A Ru atom (bonded to 8 C) of intact adsorbed RuCpEt(CO)2 on bare Ru(0001) (coverage 0.99 per nm²) was studied in RPBE ΔSCF on r²SCAN+rVV10 geometries (remark: its lab check passed, but had no case like this; at best metastable, as a reacted form is lower; less sure for a transition metal in a compound), where its binding energy E$_{b}$ of the ruthenium 3d5/2 level with respect to the Fermi energy after calibration to one experimental line equals 280.58 eV and its ruthenium 3d5/2 core-electron binding energy shift (ΔCEBE) from the same level in the substrate equals 0.59 eV.

Within B3LYP-D4/C-PCM with no outer waters, [BiCl$_{3}$(H$_{2}$O)$_{3}$](aq) (octahedral, singlet) is found to have a distance from the most positive H to its bonded O atom of 0.972 Å, an E$_{ZPE}$ of 191.5 kJ mol⁻¹ and a Bi coordination number of 6.

Within HSE, a Si dangling bond backed by two Si and one Ge near the interface of the HfO$_{2}$/SiO$_{2}$ stack on Si$_{0.75}$Ge$_{0.25}$(001) strained to Si (0.4 Å into the Si0.75Ge0.25 from interface 1, the upper (001) face of Si0.75Ge0.25 against SiO2, total charge +1, reaction: Si-H + H in a bond of the channel → bare Si + H2) (remark: one path at one site in one model; the reactants have a lower arrangement; this method missed its lab check) is found to have a reactant-state energy relative to the separated neutral dangling bond, H$_{2}$ gas molecule and hole at the top of the Si$_{0.75}$Ge$_{0.25}$ valence band of -0.19 eV.

the gas-phase dissociative ionization e⁻ + O2 → O⁺ + O + 2 e⁻ (parent molecule: oxygen) was studied in ωB97M-V//ωB97X-D3(BJ) (remark: not checked against measurements; unsure, as CCSD(T) disagrees), where its thermochemical threshold E$_{th}$(0 K) equals 19.00 eV.

Within r²SCAN, InP (space group F-43m, no. 216) (in compression along [110], other stresses relaxed) is found to have an In-P bond length (most elongated or least shortened bond) under a compressive strain of 10% of 2.540 Å and an In-P bond length (most elongated or least shortened bond) under a compressive strain of 12% of 2.535 Å.

zinc-blende CdTe (space group F-43m, no. 216) was studied in GGA-PBEsol, where its unit-cell edge length a equals 6.495 Å. Experiment gives it a = 6.482 Å (zinc blende).

gaseous AlHMe2 (name: hydridodimethylaluminium (DMAH)) was studied in ωB97M-V without VV10//ωB97X-D3(BJ) (remark: not checked against measurements), where its α$_{iso}$ (static, electronic) equals 8.17 Å³.

Cl atom elimination from SbOCl$_{2}$ upon gas-phase electron capture to leave the SbOCl⁻ anion was studied in ωB97M-V//ωB97X-D3(BJ) (remark: not checked against measurements), where its thermochemical threshold E$_{th}$(0 K) equals -0.15 eV.

Within r²SCAN+rVV10//rev-vdW-DF2, TiBr3 adsorbed on N/Ti-terminated TiN(100) (remark: the same calculation in rev-vdW-DF2 missed its lab check on binding energies) is found to have a harmonic Gibbs free energy of adsorption at 10 Pa and 200 °C of -2.23 eV, a harmonic Gibbs free energy of adsorption at 10 Pa and 300 °C of -1.94 eV and a harmonic Gibbs free energy of adsorption at 10 Pa and 400 °C of -1.66 eV.

the gas-phase ion-pair formation e⁻ + GeMe2Br2 → GeMe2Br⁺ + Br⁻ + e⁻ was studied in PBE0-D3(BJ)//ωB97X-D3(BJ) (remark: not checked against measurements), where its thermochemical threshold E$_{th}$(0 K) equals 7.21 eV.

Within GGA-PBEsol, Cu$_{5}$Cs$_{2}$Se$_{4}$ (space group Cmcm, no. 63) (r2SCAN structure, axes a < c < b) is found to have a specific Sharvin conductance, (111) plane of 0.259 ×10¹⁵ S/m².

Within DLPNO-CCSD(T)/CBS//B3LYP-D4 plus ωB97M-V/SMD solvation, HF attack on a Si(OH)$_{2}$F-OSiH$_{3}$ cluster representing SiO$_{2}$ with Si–O bond rupture in aqueous medium (no further explicit waters, etchant at 1 mol/L, associative path) (remark: this method missed its lab check) is found to have a free energy of the pre-reaction complex with respect to the isolated reactants at 25 °C of 12.1 kJ mol⁻¹, a free energy of TS1 (Si–F formation with H transfer) relative to the isolated reactants at 25 °C of 102.9 kJ mol⁻¹, a relative Gibbs energy of intermediate 1 (adduct, 25 °C, separated reactants = 0) of 7.0 kJ mol⁻¹, a TS2 free energy referenced to the free reactants (H-transfer step, T = 25 °C) of 104.2 kJ mol⁻¹, a ΔG of the second intermediate vs. separated reactants (adduct, 25 °C) of 27.6 kJ mol⁻¹ and a ΔG$_{PC}$ relative to isolated reactants (T = 25 °C) of 0.5 kJ mol⁻¹.

Within ωB97M-V/SMD//B3LYP-D4, the aqueous cleavage of the Si-O bond of SiF3-OSiH3 (a cluster model of SiO2) by water (3 further explicit waters, in pure water, an alternative to the lowest path found, associative path) (remark: this method missed its lab check) is found to have a Gibbs energy of activation at 25 °C taken as the largest increase from the reactants or any preceding minimum of 30.5 kJ mol⁻¹.

CNH$_{2}$* dissociation to CNH* + H* over the hexagonal MoSi$_{2}$(10-11) surface with Si termination was studied in harmonic transition-state theory on optB88-vdW//rev-vdW-DF2 (remark: the same calculation in rev-vdW-DF2 missed its lab check on barriers; the barrier may be too low, as DFT didn't follow the whole path), where its lg(k$_{fwd}$/s⁻¹) at 200 °C equals 2.3, its lg(k$_{fwd}$/s⁻¹) at 300 °C equals 4.1, its lg(k$_{fwd}$/s⁻¹) at 400 °C equals 5.4 and its log10 of the reverse reaction rate per site in s⁻¹ at unit coverages and 300 °C equals 1.4.

The reaction Cl(g) + H* → HCl(g) (abstraction by a radical) at a surface Si atom on hydrogen-terminated Si(001)-2×1 surface (2.36 nm² cell) was studied in HSE06-D3(BJ)//r²SCAN+rVV10 with a ωB97M-V cluster correction (remark: not checked against measurements; the path is probably at a poor site), where its reaction energy from separated reactants to separated products equals -0.99 eV, its product-complex energy relative to the separated reactants (products adsorbed, not yet desorbed) equals -1.16 eV and its E$_{des}$ of the gaseous product equals 0.17 eV.

an isolated Ru adatom on W(110) whose top layer contains Sn at a fraction of 1/4 was studied in transition-state theory on RPBE with r²SCAN+rVV10's prefactor (remark: not checked against measurements; the added element's arrangement is assumed; the prefactor is assumed, and may be tenfold off), where its surface exchange rate per path for the adatom at 25 °C equals 2.7e-14 s⁻¹, its surface exchange rate per path for the adatom at 100 °C equals 4e-09 s⁻¹, its surface exchange rate per path for the adatom at 250 °C equals 0.0031 s⁻¹ and its surface exchange rate per path for the adatom at 400 °C equals 5.6 s⁻¹.

A Zn atom (bonded to 4 O; 3.62 Å from the defect) at interstitial H (charge -1; as H on metal; nearest metals Zn at 1.7 Å, In at 2.0 Å, Zn at 2.4 Å, Zn at 3.1 Å and Ga at 3.3 Å) in In-Ga-Zn oxide (amorphous, 1:1:4 metal atomic ratio) was studied in HSE06 on r²SCAN geometries (remark: such values missed their lab check; a learned potential made the glass; usually not the lowest form at this charge), where its ⁶⁷Zn quadrupolar coupling constant C_Q equals 27.8 MHz.

Within ωB97M-V/SMD//B3LYP-D4 with no outer waters, the aqueous conversion of [Co(NO3)2(H2O)3] (distorted pentagonal bipyramidal, quartet, ligand bound by 4 O) to [Co(NO3)2(H2O)3] (octahedral, quartet, ligand bound by 3 O) (ligand, in any protonation state: nitrate) (remark: not checked against measurements) is found to have a ΔG⦵ at 25 °C of 4.5 kJ mol⁻¹.

a substrate-free Hf$_{0.5}$Zr$_{0.5}$O$_{2}$ film 6 cation layers thick, cut parallel to the (010) plane of the antipolar Pbca crystal (indexed on a 10.0 × 5.2 × 5.1 Å cell, Hf and Zr in alternate planes, at +1.5% biaxial strain, bare) was studied in r²SCAN+rVV10 (remark: this method missed its lab check), where its relaxation of the metal-layer spacing d_1,2 compared with the bulk crystal (first layer on the side with the higher vacuum energy level) equals -3.8 %, its relaxation of the metal-layer spacing d_2,3 compared with the bulk crystal (first layer on the side with the higher vacuum energy level) equals 0.5 %, its relaxation of the metal-layer spacing d_3,4 compared with the bulk crystal (first layer on the side with the higher vacuum energy level) equals 0.3 %, its relaxation of the metal-layer spacing d_4,5 compared with the bulk crystal (first layer on the side with the higher vacuum energy level) equals 0.5 % and its relaxation of the metal-layer spacing d_5,6 compared with the bulk crystal (first layer on the side with the higher vacuum energy level) equals -4.3 %.

a tetragonal P4mm PbTiO$_{3}$(001) ferroelectric capacitor with Al(001) electrodes under short-circuit boundary conditions (17 cation planes thick, ending in TiO2, fcc Al strained to fit the film, abrupt single-domain model, at the interface that the polarization points away from) was studied in r²SCAN+rVV10 (remark: not checked against measurements), where its interface distance d from the film's terminal cations to the electrode's first atomic layer equals 2.28 Å, its interface-plane rumpling on the electrode side equals 0.00 Å, its σ$_{Bader}$ (electrode half next to the interface) equals 6.87 e/nm², its average net charge on the film's outermost oxygen atoms from Bader analysis equals -1.43 e and its maximum O–cation rumpling at the film's termination (positive for O outward) equals 0.43 Å.

H⁺ bound to O at the 180° (010) domain wall in orthorhombic Pca2_1 HfO$_{2}$ (with the tetragonal pattern reversed and the polar layers in register, which is locally Pbca, charge +1, defect at (0.25, 0.25, 0.25) of the non-polar parent's cell, 4-fold O site, one defect per 53 Å² of wall) was studied in LDA on r²SCAN+rVV10 geometries (remark: not checked against measurements; the proton changes its anion as the wall passes; a lower form on the path isn't counted; uncorrected for its images' field, which can attract the wall), where its binding energy of the defect to the domain wall, positive for attraction equals 0.277 eV.

Within r²SCAN ΔSCF on HSE06 geometries, an O atom (bonded to 3 Si at 1.75 to 1.83 Å; 4.5 Å from the defect's centre; 3.3 Å into the amorphous SiO2 from the interface at the Si face (0001) of 4H-SiC) at an O vacancy (charge +2; 5.4 Å into the amorphous SiO2 from the interface at the Si face (0001) of 4H-SiC) in a stack of nitrided SiO2 on the polar faces of 4H-SiC (remark: atoms' shifts narrowly missed their lab check; one small model of the interface; atoms move off their sites) is found to have an O 1s core-level shift relative to the same atom in the defect-free structure of 2.91 eV.

The reaction 1/2 H2(g) → H(surface) on initially clean Rh(111) after adsorption of 4.0 H atoms per nm² (0.75 nm² cell) was studied in r²SCAN+rVV10 (remark: this method missed its lab check; r2SCAN+rVV10's magnetism here may be an artefact), where its avg. reaction energy, zero to current coverage equals -0.62 eV and its interval-averaged reaction energy (coverage from 1.3/nm² to the current coverage) equals -0.62 eV.

Within CCSD(T)//ωB97X-D3(BJ), F⁺ fragment ion production via e⁻ + AlF$_{3}$(C$_{2}$H$_{4}$) → AlF$_{2}$(C$_{2}$H$_{4}$) + F⁺ + 2e⁻ in the gas phase (remark: not checked against measurements) is found to have a thermochemical threshold E$_{th}$(0 K) of 23.69 eV.